Computed values

Within DFT (PBEsol), Ir$_2$Cu$_2$Ag (C2/m) (remark: doubtful: it relaxed to a cell whose proportions differ from the given one's by over 8%) is found to have a density of states within about 0.2 eV of the Fermi level of 0.652 states/eV per atom, a shear modulus (Hill average) of 95.37 GPa, a Young's modulus (Hill average) of 249.7 GPa, an elastic constant C11 of 421.1 GPa, an elastic constant C12 of 154.8 GPa and an elastic constant C13 of 123.0 GPa.
Pt2AuAl (P4/mmm) was studied in optPBE-vdW (remark: doubtful), where its mean Fermi velocity equals 4.535 10⁵ m/s.
Within SevenNet-0 (machine-learned potential), Mg$_2$IrCu$_3$ (R$\bar{3}$m) is found to have a bulk modulus of 121 GPa.
Ga$_4$AlAs$_3$N$_2$ (C2) (at 8 GPa) was studied in HISS (remark: without LO-TO splitting), where its highest zone-center phonon equals 665 cm-1.
Within HSE06 hybrid DFT, Sc2Y (P6/mmm) is found to have a volume of 27.7 Å³/atom.
ScWN3 (P21/m) was studied in DFT (PBEsol), where its hole mass (harmonic mean over directions) equals 0.603 m_e, its shear modulus (Hill average) equals 54.55 GPa, its Young's modulus (Hill average) equals 138.1 GPa, its Poisson's ratio (Hill average) equals 0.266 and its longitudinal speed of sound in a polycrystal equals 5.055 km/s.
In$_2$AlP$_2$N (Cm) was studied in DFT (PBEsol), where its volume equals 19.8 Å³/atom.
In the lab, unstrained CoB (Pnma) shows a volume of 7.86 Å³/atom (diffraction). Within DFT-LDA, CoB (Pnma) (+3% biaxial strain in the (010) plane) is found to have a volume of 7.6 Å³/atom.
Fr2Cs6Te3Se (Fmm2) was studied in DFT (PBEsol) (remark: doubtful), where its hole mass (harmonic mean over directions) equals 1.631 m_e.
VSe (P6$_3$/mmc) (+1% uniaxial strain along [0001]) was studied in HSE06 hybrid DFT (remark: not the ground state), where its largest spin moment on one atom equals 2.740 μB, its energy relative to the unstrained cell equals 0.739 meV/atom and its uniaxial stress, positive in tension equals 1.217 GPa.
Within r2SCAN0, ordered Hg$_{0.5}$Mg$_{0.5}$Se (Pmc2$_1$) (+2.4% biaxial strain in the (001) plane) is found to have a theoretical smallest direct gap of 2.373 eV.
Within r2SCAN meta-GGA, BaSeWO$_6$ (P3) is found to have a bulk modulus of 49 GPa.
Within PBEsol+DMFT, ScHfTi$_2$Sb$_2$ (I4mm) is found to have a largest lasting moment of a d shell in the paramagnet of 0.351 μB, a largest instantaneous moment of a d shell of 1.693 μB and a mass enhancement of the quasiparticles of 1.281.
Ca$_3$Se$_2$Te (P$\bar{3}$m1) was studied in DFT-LDA, where its hole mass (harmonic mean over directions) equals 0.368 m_e, its shear modulus (Hill average) equals 33.77 GPa, its Young's modulus (Hill average) equals 83.43 GPa, its elastic constant C11 equals 94.69 GPa and its elastic constant C12 equals 26.90 GPa.
Within DFT (PBEsol), MgNi$_2$As$_2$ (Fmmm) is found to have a lattice constant a of 5.712 Å, a lattice constant b of 5.660 Å, a lattice constant c of 9.446 Å, a density of 6.341 g/cm³, a mean distance to the nearest neighbour of 2.467 Å and a mean distance from As to its 5 nearest neighbours of 2.337 Å.
Within optB86b-vdW, Sc$_4$P$_3$Se (Pm$\bar{3}$m) is found to have a volume of 18.8 Å³/atom.